Task: estimate the PET-OMat-S (machine-learned potential) result for LuAuGe (space group P63mc) (-0.75% uniaxial strain along [11-20]).
Answer: cell volume per atom 20.2 Å3/atom
Experimentally, unstrained LuAuGe (P63mc) has a volume of 19.68 Å³/atom (diffraction).

Task: estimate the SevenNet-l3i5 (machine-learned potential) result for ordered LiTa0.5Nb0.5O3 (space group R-3) ([0001] axis strained uniaxially by +0.75%).
Answer: cell volume per atom 11.1 Å3/atom

Q: What does PBEsol give for Te (space group Pm-3m) (-0.75% (110) biaxial strain)?
A: The cell volume per atom is 31.1 Å3/atom.
Experiment gives unstrained Te (P3121) a volume of 33.99 Å³/atom (diffraction).

Q: What does LDA give for rhombohedral YOF (space group R-3m)?
A: The cell volume per atom is 12.3 Å3/atom.
When YOF (R-3m) is measured, the volume is 13.10 Å³/atom (diffraction).

Task: estimate the LDA result for CuSnO2 (space group P4mm).
Answer: cell volume per atom 14.6 Å3/atom

Q: What does WC give for AuAg2AsS4 (space group P-42m)?
A: The cell volume per atom is 22.4 Å3/atom.

Q: What does PBEsol+U give for AgCuSe (space group Cmcm)?
A: The cell volume per atom is 19.2 Å3/atom.
Measurements on AgCuSe (Pmmn) find a volume of 17.57 Å³/atom (diffraction).

Q: What does MACE-MPA-0 (machine-learned potential) give for Fe5Pt3Ni4 (space group Pm) (+1.2% biaxial strain in the (001) plane)?
A: The cell volume per atom is 13.0 Å3/atom.

Task: estimate the PBE result for Pb3Sn3STe5 (space group Pmmm).
Answer: cell volume per atom 32.9 Å3/atom

Task: estimate the r2SCAN result for Ba3ZrSn2O9 (space group P4/mmm).
Answer: cell volume per atom 14.4 Å3/atom

Task: estimate the PBE result for α-quartz SiO2 (space group P3_221).
Answer: cell volume per atom 13.4 Å3/atom
Measurements on SiO2 (P3221) find a volume of 12.58 Å³/atom (diffraction).

Q: What does PBE+D3(BJ) give for TiSnS4 (space group P-3m1)?
A: The cell volume per atom is 20.4 Å3/atom.

Task: estimate the PBEsol result for TaPbS2 (space group P6_3/mmc).
Answer: cell volume per atom 21.4 Å3/atom

Q: What does MACE-MPA-0 (machine-learned potential) give for HfZrN2O (space group Cm) (+4.5% biaxial strain in the (010) plane)?
A: The cell volume per atom is 13.0 Å3/atom.

Task: estimate the MACE-MPA-0 (machine-learned potential) result for Sn3Pb3Si2 (space group P3m1) ([1-100] axis strained uniaxially by -1%).
Answer: cell volume per atom 33.5 Å3/atom

Task: estimate the r2SCAN result for K2NiF4-type Sr2SnO4 (space group I4/mmm) (+1.6% (110) biaxial strain).
Answer: cell volume per atom 15.2 Å3/atom

Task: estimate the MACE-MPA-0 (machine-learned potential) result for TaNb3C4 (space group C2/m).
Answer: cell volume per atom 11.4 Å3/atom

Q: What does LDA give for Hg6PAs (space group P-6m2) (remark: doubtful: it relaxed to a cell whose proportions differ from the given one's by over 8%)?
A: The cell volume per atom is 19.5 Å3/atom.

Q: What does PET-OMat-S+D3(BJ) (machine-learned potential) give for PSe (space group P-3m1) ([11-20] axis strained uniaxially by +2.25%)?
A: The cell volume per atom is 19.6 Å3/atom.

Q: What does rev-vdW-DF2 give for zinc-blende GaAs (space group F-43m) (-2% biaxial strain in the (001) plane)?
A: The cell volume per atom is 22.8 Å3/atom.
Experimentally, unstrained GaAs (F-43m) has a volume of 22.59 Å³/atom (diffraction).

Q: What does PBEsol give for 2H-BaMnO3 (space group P63/mmc) (remark: not the ground state)?
A: The cell volume per atom is 13.4 Å3/atom.
Experiment gives it a volume of 13.54 Å³/atom (diffraction).

Task: estimate the GFN1-xTB (tight binding) result for Ga4NPAs2 (space group Amm2).
Answer: cell volume per atom 20.7 Å3/atom

Task: estimate the r2SCAN result for RuCoSi4 (space group R-3m) (at 10 GPa).
Answer: cell volume per atom 13.0 Å3/atom

Task: estimate the rSCAN result for GeV3C3Sn (space group Pmm2).
Answer: cell volume per atom 14.6 Å3/atom

Q: What does PBEsol give for VCr3Si4 (space group R3) (+2.4% biaxial strain in the (0001) plane)?
A: The cell volume per atom is 12.4 Å3/atom.

Q: What does WC give for GaAl2PAs2 (space group P3m1)?
A: The cell volume per atom is 22.1 Å3/atom.

Task: estimate the PBEsol result for LiMg2Pt (space group Fm-3m) (+0.5% (001) biaxial strain).
Answer: cell volume per atom 16.2 Å3/atom

Task: estimate the PBE result for Si7C3Ge4 (space group R3m).
Answer: cell volume per atom 16.5 Å3/atom

Task: estimate the PET-OMat-S (machine-learned potential) result for Ti2NbN3 (space group I4/mmm) (+0.75% (001) biaxial strain).
Answer: cell volume per atom 10.3 Å3/atom

Q: What does LDA give for ordered Zn0.75Hg0.25Se (space group R3m)?
A: The cell volume per atom is 23.3 Å3/atom.

Q: What does r2SCAN give for Ni3Ag2CuSn2 (space group Pm) (+1.5% (010) biaxial strain)?
A: The cell volume per atom is 15.0 Å3/atom.

Q: What does PBEsol give for InScO3 (space group Pm-3m)?
A: The cell volume per atom is 12.8 Å3/atom.